1. In2AlGaO6 (R3): DFT (PBE) volume 11 Å³ per atom
2. rutile VO2 (P42/mnm): DFT (PBEsol) volume 10 Å³ per atom [measured: volume = 9.77 Å³/atom (diffraction)]
3. hcp Pb (P6_3/mmc, no. 194): DFT (PBEsol) volume 30 Å³ per atom [measured: volume = 29.31 Å³/atom (diffraction)]
4. NbAsP (Cm, no. 8): DFT (PBE) volume 17 Å³ per atom
5. B4 ZnO: SevenNet-l3i5 (machine-learned potential) volume 12 Å³ per atom [measured: volume = 11.90 Å³/atom (298 K, diffraction)]
6. LiGaC (F-43m, no. 216): r2SCAN+D3(BJ) volume 10 Å³ per atom
7. Ag3ClF2 (I4/mmm): DFT (PBEsol) volume 16 Å³ per atom
8. vacancy-ordered double perovskite Cs2PbCl6 (Fm-3m): MACE-MPA-0 (machine-learned potential) volume 36 Å³ per atom [measured: volume = 31.38 Å³/atom (diffraction)]
9. ZnWO4 (P2/c, no. 13): DFT (PBE) volume 11 Å³ per atom [measured: volume = 11.07 Å³/atom (293 K, diffraction)]
10. CuAu-ordered In0.5Ga0.5Sb (P-4m2, no. 115): DFT-LDA volume 31 Å³ per atom
11. Ga2Al2NP3 (Pm): PET-MAD-S 1.6 (machine-learned potential) volume 18 Å³ per atom
12. Sc2CuAl (Fm-3m): SevenNet-l3i5 (machine-learned potential) volume 19 Å³ per atom
13. ordered Ta0.5Nb1.5O5 (Pm, no. 6): DFT (PBEsol) volume 17 Å³ per atom
14. ScInAlN3 (P3m1, no. 156): DFT (PBEsol) volume 11 Å³ per atom
15. cubic CdSe (F-43m, no. 216): bond-order (force field) volume 28 Å³ per atom [measured: CdSe (P63mc): volume = 28.05 Å³/atom (diffraction)]
16. CdSnMoO6 (P312, no. 149): DFT (PBE) volume 13 Å³ per atom
17. ordered Si0.5Ge0.25Sn0.25 (R3m, no. 160): PET-OMat-S (machine-learned potential) volume 25 Å³ per atom
18. ordered Zn0.5Cd0.5Cr2S4 (F-43m, no. 216): DFT (PBE) volume 19 Å³ per atom
19. ordered Sn0.25Si0.75 (P3m1, no. 156): r2SCAN meta-GGA volume 23 Å³ per atom
20. Ni (Fm-3m): MACE-MPA-0 (machine-learned potential) volume 11 Å³ per atom [measured: volume = 10.94 Å³/atom (293 K, diffraction)]
21. Ta3NbAs4P4 (Cm): PET-MAD-S 1.6 (machine-learned potential) volume 17 Å³ per atom
22. WC-type HfS: MACE-MPA-0 (machine-learned potential) volume 17 Å³ per atom
23. GeO2 (P6_3/mmc, no. 194): DFT (PBE) volume 22 Å³ per atom [measured: GeO2 (P42/mnm): volume = 9.26 Å³/atom (diffraction)]
24. Ga2AlAs3 (Cm, no. 8): PET-OMAD-S+D3(BJ) (machine-learned potential) volume 22 Å³ per atom